Computed values

magnesium sulfide (space group P6_3mc, #186)
functional: DFT (LDA)
lowest optical-branch frequency at the BZ center (negative for an imaginary mode): 60.09 cm-1

cubic rubidium zinc fluoride, +1% biaxial strain in the (110) plane
functional: DFT-PBEsol
lowest optical-branch frequency at the BZ center (negative for an imaginary mode): 110.2 cm-1
mean high-frequency relative permittivity: 2.546
long-wavelength refractive index n∞ averaged over polarisation directions: 1.596
experiment: unstrained RbZnF3 (Pm-3m): refractive index = 1.508 (powder, at 589 nm, grain immersion)

iron monosilicide (space group P2_13, #198), on the lattice of RuSi
functional: PET-OMat-S (machine-learned potential)
lowest optical-branch frequency at the BZ center (negative for an imaginary mode): 155.6 cm-1

nickel(II) oxide (space group P4_2/mmc, #131), +2% uniaxial strain along [100]
functional: DFT (LDA)
lowest optical-branch frequency at the BZ center (negative for an imaginary mode): 222.3 cm-1

full-Heusler VFe2Al
functional: SevenNet-l3i5 (machine-learned potential)
lowest optical-branch frequency at the BZ center (negative for an imaginary mode): 206.2 cm-1

nickel diarsenide (space group C2/c, #15), +3% uniaxial strain along [001]
functional: DFT-PBEsol
lowest optical-branch frequency at the BZ center (negative for an imaginary mode): 31.55 cm-1

Ge (space group P43212), +1.2% uniaxial strain along [110]
functional: Tersoff (force field)
lowest optical-branch frequency at the BZ center (negative for an imaginary mode): 53.43 cm-1

Na2Te (space group Fm-3m), +1.6% uniaxial strain along [111]
functional: PW91
lowest optical-branch frequency at the BZ center (negative for an imaginary mode): 124.8 cm-1
mean high-frequency relative permittivity: 4.277

Zr3VC2N2 (space group R3m, #160)
functional: PET-OMAD-S (machine-learned potential)
lowest optical-branch frequency at the BZ center (negative for an imaginary mode): 124.2 cm-1

LiCuBi (space group F-43m, #216)
functional: PET-OMat-S (machine-learned potential)
lowest optical-branch frequency at the BZ center (negative for an imaginary mode): 110.0 cm-1

ordered SrTi0.5Hf0.5O3 (space group I4/m, #87)
functional: SevenNet-l3i5 (machine-learned potential)
lowest optical-branch frequency at the BZ center (negative for an imaginary mode): -42.56 cm-1

Hf3VN4 (space group Pm-3m)
functional: DFT-PBEsol
remark: doubtful
lowest optical-branch frequency at the BZ center (negative for an imaginary mode): 135.5 cm-1

CuAgCl2 (space group P-4m2, #115), at 2 GPa
functional: PBE+D4
lowest optical-branch frequency at the BZ center (negative for an imaginary mode): -37.00 cm-1

ordered Sc0.5In0.25Al0.25N (space group C2/m, #12), +0.8% uniaxial strain along [100]
functional: PET-OMat-S (machine-learned potential)
lowest optical-branch frequency at the BZ center (negative for an imaginary mode): 137.7 cm-1

Na2ThF6 (space group P-62m, #189)
functional: DFT-PBEsol
lowest optical-branch frequency at the BZ center (negative for an imaginary mode): -50.50 cm-1
mean high-frequency relative permittivity: 2.400
long-wavelength refractive index n∞ averaged over polarisation directions: 1.549
Δn (ne − no): 0.055

Th3Al2 (space group P4/mbm, #127), +3% biaxial strain in the (001) plane
functional: PET-MAD-S 1.6 (machine-learned potential)
lowest optical-branch frequency at the BZ center (negative for an imaginary mode): 45.16 cm-1

Zr4CN3 (space group Pmmm, #47)
functional: MACE-MPA-0 (machine-learned potential)
lowest optical-branch frequency at the BZ center (negative for an imaginary mode): 129.7 cm-1

gallium phosphate (space group I-4, #82)
functional: SevenNet-0 (machine-learned potential)
lowest optical-branch frequency at the BZ center (negative for an imaginary mode): 123.2 cm-1

wurtzite gallium arsenide
functional: LAK
lowest optical-branch frequency at the BZ center (negative for an imaginary mode): 113.1 cm-1

Li2RhGa (space group F-43m, #216)
functional: SevenNet-l3i5 (machine-learned potential)
lowest optical-branch frequency at the BZ center (negative for an imaginary mode): 161.1 cm-1

LaCuAsCl (space group R3m, #160)
functional: PET-MAD-S 1.6 (machine-learned potential)
lowest optical-branch frequency at the BZ center (negative for an imaginary mode): 29.58 cm-1

WTaAl10 (space group P312, #149)
functional: EAM (force field)
lowest optical-branch frequency at the BZ center (negative for an imaginary mode): 36.03 cm-1

titanium nitride fluoride (space group F-43m, #216), on the lattice of HfNF
functional: DFT-PBEsol
remark: doubtful
lowest optical-branch frequency at the BZ center (negative for an imaginary mode): -141.6 cm-1

Li2PdO2 (space group Immm, #71)
functional: DFT-PBE
lowest optical-branch frequency at the BZ center (negative for an imaginary mode): 209.8 cm-1
mean high-frequency relative permittivity: 5.394
long-wavelength refractive index n∞ averaged over polarisation directions: 2.322